Calculations on tetragonal Pt5GaP (P4/mmm, #123) with rMS-RPBEl yield a DOS within ~0.2 eV of EF of 0.164 states/eV per atom.
With mBJ, we obtain for Ba2WMoO8 (I-4) (remark: doubtful) a mh* (harmonic average over directions) of 4.073 m_0.
With LDA, we obtain for trigonal Sc2InN3 (P-3m1, #164) ((0001) in-plane biaxial strain of -1.2%) a calculated Eg of 0.82 eV.
Calculations on trigonal Pb4Cd2Se5Te (P-3m1, #164) with HSE06 yield a calculated Eg of 0.77 eV.
Calculations on MgHgZn2Te4 (R3m) with r²SCAN yield a formation energy per atom of -0.57 eV per atom.
With rVV10, we obtain for trigonal NbPt2Se3Te3 (P3m1, #156) a calculated Eg of 0.00 eV.
Calculations on Y2C3N6 (C2/m) (+2.4% biaxial strain in the (001) plane) with r²SCAN (remark: without LO-TO splitting) yield a top zone-centre optical mode of 2088 1/cm.
Calculations on tetragonal Nb3Co4Cu (I4/mmm, #139) with MACE-MPA-0 (machine-learned potential) yield a bulk modulus K of 196 GPa.
Calculations on orthorhombic SrLaAuSTe2 (Cmcm, #63) ((001) in-plane biaxial strain of +0.8%) with HISS yield a calculated direct band gap of 1.706 eV.
Calculations on LaIrCu (P-6m2) with PBEsol yield a formation energy per atom of -0.31 eV per atom.
Calculations on AuIn2 (Fm-3m) (-0.5% biaxial strain in the (110) plane) with PBEsol yield a volume of 23.3 A^3/atom. Experiment gives unstrained AuIn2 (Fm-3m) a volume of 22.91 Å³/atom (diffraction).
Calculations on tetragonal Cs2MgPbSe4 (I-42m, #121) with optB86b-vdW yield a formation energy per atom of -0.93 eV per atom.
With PET-OMAD-S (machine-learned potential), we obtain for 8H-SiC (P63mc, #186) (-1.5% uniaxial deformation along [1-100]) an energy difference ΔE with respect to the unstrained lattice of 3.186 meV per atom and a uniaxial tensile stress (negative in compression) of -6.582 GPa.
Calculations on tetragonal RbNa2H2F (I4/mmm, #139) with PBEsol yield a bulk modulus K of 25 GPa.
Calculations on tetragonal Ca2ScTaO6 (I4/m, #87) with r²SCAN yield a formation energy per atom of -3.46 eV per atom.
With HSE06, we obtain for monoclinic Sr2HgO2Cl2 (C2/m, #12) ((001) in-plane biaxial strain of +1%) a calculated Eg of 4.93 eV.